DFT results

At the DFT (PBE) level, Hf2Ti3N5 [R-3m] shows an electronic density of states near the Fermi level (within about 0.2 eV) of 0.414 states/eV per atom.
At the DFT (r2SCAN) level, Ni3Fe [I4/mmm] shows an electronic density of states near the Fermi level (within about 0.2 eV) of 0.858 states/eV per atom, a ⟨v<sub>F</sub>⟩ of 2.835 10⁵ m/s, a spin polarization near E<sub>F</sub> of -68.07 % and a highest spin moment of any atom of 3.061 Bohr magnetons. When Ni3Fe (Pm-3m) is measured, the ordered moment is 2.75 μB (for Fe, neutron diffraction).